{"compound": "iron(II) orthosilicate", "space_group": "I-42d", "method": "r2SCAN+U", "incompressibility [GPa]": 98, "experiment": "Fe2SiO4 (gamma (spinel), Fd-3m): bulk modulus 189 GPa (powder, X-ray diffraction in diamond anvil cell)"}
{"compound": "Mn2NbGa", "space_group": "Fm-3m", "system": "(111)-oriented surface", "method": "r2SCAN+rVV10", "γ_surf [J m⁻²]": 2.30}
{"compound": "KBaLaTi2ReO9", "space_group": "Cm", "method": "r2SCAN+U", "calculated density [g/cc]": 6.44, "formation energy with respect to competing phases [meV/atom]": 84}
{"compound": "CuC5", "space_group": "Cmmm", "method": "r2SCAN+rVV10", "E_form [eV per atom]": 0.29}
{"compound": "Co20Al3B6", "space_group": "Fm-3m", "method": "DFT-r2SCAN", "volume [A^3/atom]": 9.7}
{"compound": "chromic sulfide", "space_group": "R-3c", "method": "r2SCAN+rVV10", "maximum magnetic moment on an individual atom [Bohr magnetons]": 2.77, "spontaneous magnetization [T]": 0.83, "energy advantage of parallel spin alignment over the best alternative arrangement [meV per magnetic atom]": 20.8, "experiment": "Cr2S3 (hexagonal): ordered moment 2.1 μB (for Cr, neutron diffraction)"}
{"compound": "Co3C2", "space_group": "P63/mmc", "method": "DFT-r2SCAN", "E_form [eV per atom]": 0.31}
{"compound": "GaAsSe", "space_group": "Pbam", "method": "DFT-r2SCAN", "magnetic moment per atom [μB per atom]": 0.00}
{"compound": "trimanganese silicide", "space_group": "I4/mmm", "method": "DFT-r2SCAN", "magnetic moment per atom [μB per atom]": 0.27}
{"compound": "Y2NbS5", "space_group": "P1", "method": "r2SCAN+rVV10", "E_form [eV per atom]": -1.93}
{"compound": "CuIn3Te5", "space_group": "P1", "method": "r2SCAN+rVV10", "magnetic moment per atom [μB per atom]": 0.00}
{"compound": "MgTi2Se4", "space_group": "Fd-3m", "system": "j: 0.3, double counting: fixed, bands: pbesol, kelvin: 600", "method": "PBEsol+DMFT at 600 K with J = 0.3 eV and a fixed double counting, paramagnetic", "paramagnetic DMFT band gap [eV]": 0.0, "DMFT mass enhancement": 2.54, "electronic specific heat coefficient γ per formula unit from dynamical mean-field theory [mJ/(mol K²)]": 75.7, "largest PM-state long-lived site magnetic moment along one axis calculated with DMFT [Bohr magnetons]": 0.77, "largest DMFT instantaneous on-site magnetic moment (z component) [Bohr magnetons]": 1.49}
{"compound": "La3O4", "space_group": "R-3m", "method": "DFT-r2SCAN", "volume [A^3/atom]": 20.1}
{"compound": "WFeSi", "space_group": "F-43m", "method": "DFT-r2SCAN", "calculated density [g/cc]": 10.62, "formation energy with respect to competing phases [meV/atom]": 97, "E_coh [eV per atom]": 5.93}
{"compound": "SnTaO4", "space_group": "I-42m", "method": "r2SCAN+rVV10", "E_form [eV per atom]": -2.41}
{"compound": "Sc2TcO5", "space_group": "C2/c", "method": "DFT-HSE06", "calculated band-gap energy [eV]": 2.50}
{"compound": "In7Te", "space_group": "Fm-3m", "method": "derived from ABINIT (r2SCAN) and from the RPA on formation and cohesion (on r2SCAN's orbitals)", "formation energy difference (RPA − DFT) [eV per atom]": -0.01}
{"compound": "LiMgNbO4", "space_group": "P4_122", "method": "G₀W₀@r2SCAN, before the exciton", "calculated G0W0 band gap without excitonic effects [eV]": 6.30}
{"compound": "Y2O2(O2)", "space_group": "C2/m", "method": "r2SCANh", "E_form [eV per atom]": -3.18}
{"compound": "FeMo3O6", "space_group": "R3", "method": "r2SCAN+U", "incompressibility [GPa]": 203}
{"compound": "TiNiGe", "space_group": "P3m1", "method": "DFT-r2SCAN", "magnetic moment per atom [μB per atom]": 0.00}
{"compound": "Ta2MoFe6", "space_group": "R-3m", "method": "DFT-r2SCAN", "lowest zone-center optical phonon frequency [cm^-1]": 75, "ω_max(Γ) without LO-TO splitting [cm^-1]": 408}
{"compound": "Cs4AgI3", "space_group": "Im-3m", "method": "DFT-r2SCAN", "E_form [eV per atom]": -1.30}
{"compound": "Ti4O3N2", "space_group": "P4/mmm", "method": "DFT-r2SCAN", "maximum magnetic moment on an individual atom [Bohr magnetons]": 0.26, "spontaneous magnetization [T]": 0.00, "absolute spin polarisation at the Fermi level [%]": 0.00, "energy advantage of parallel spin alignment over the best alternative arrangement [meV per magnetic atom]": -36}